Simulation summary

We ran SCAN on ordered Sc0.6Ga0.4N (R-3m) and found that its hole mass (harmonic mean over directions) is 0.653 m_e.

When rock-salt TiN (Fm-3m) (+3% biaxial strain in the (001) plane) is calculated with DFT-LDA, the lowest optical phonon at the zone centre (negative if imaginary) is 456.6 cm⁻¹.

When ordered Sc0.75In0.25N (R-3m) ([1-100] axis strained uniaxially by +3.6%) is calculated with DFT (PBE) (remark: doubtful), the mean electron effective mass is 0.43 m_e.

When S4Te4V3W (P3m1) is calculated with rVV10, the volume is 21.9 Å³/atom.

When Cu2FeGeSe4 (I-42m) is calculated with r2SCAN meta-GGA, the formation energy is -0.33 eV/atom.

When CuInS2 (I-42d) is measured, the highest zone-centre phonon is 328 cm⁻¹ (infrared spectroscopy). We ran DFT-LDA on CuInS2 (P3m1) (remark: without LO-TO splitting) and found that its highest zone-center phonon frequency is 340 cm-1.

In experiments on unstrained NaBr (Fm-3m), the volume is 26.64 Å³/atom (diffraction). We ran r2SCAN+D3(BJ) on rock-salt NaBr (Fm-3m) (+0.75% biaxial strain in the (111) plane) and found that its volume is 25.8 Å³/atom.

We ran DFT (PBEsol) on LiAg3H4F8 (R-3m) (at 1.5 GPa) and found that its lattice constant a is 6.973 Å, its lattice constant c is 13.63 Å, its density is 4.225 g/cm³, its mean distance to the nearest neighbour is 1.420 Å, its shortest distance from H to its first shell of neighbours is 1.125 Å and its longest distance from H to its first shell of neighbours is 1.147 Å.

When TiTaCo2Si2 (Pmn21) (+0.5% uniaxial strain along [001]) is calculated with MACE-MPA-0 (machine-learned potential), the energy relative to the unstrained cell is 0.255 meV/atom and the uniaxial stress, positive in tension is 1.231 GPa.

In experiments on unstrained SiO2 (P6222), the volume is 13.23 Å³/atom (diffraction). We ran WC on SiO2 (P6222) (+0.5% uniaxial strain along [0001]) and found that its volume is 13.7 Å³/atom.

We ran PBE0 on HfO7Sr3Ti (I4mm) (biaxially strained by -1.2% in the (001) plane) and found that its calculated band gap is 4.16 eV.

In experiments on KI (Fm-3m) at ambient pressure, the volume is 44.09 Å³/atom (diffraction). We ran r2SCAN meta-GGA on potassium iodide (KI) (Fm-3m) (at 4.5 gigapascals) and found that its volume is 36.1 Å³/atom.

We ran PET-OMAD-S (machine-learned potential) on ordered Ta0.5Nb0.5C (Pmm2) and found that its volume is 11.3 Å³/atom.

In experiments on W0.5Mo0.5S2 (alloy, 2H, P63/mmc), the smallest direct gap is 1.94 eV (80 K, reflectance spectroscopy). When ordered W0.5Mo0.5S2 (Pm) is calculated with r2SCAN meta-GGA, the calculated smallest direct gap is 1.755 eV.

In the lab, O6PbSrTi2 (alloy, P4mm) shows a static permittivity of 813 (298 K, dielectric measurement at 100 Hz). When O6PbSrTi2 (Pmm2) is calculated with DFT (PBE), the static dielectric constant is 25.6.

We ran DFT (PBE) on Al2B2BaO7 (R32) and found that its mean electron effective mass is 0.54 m_e.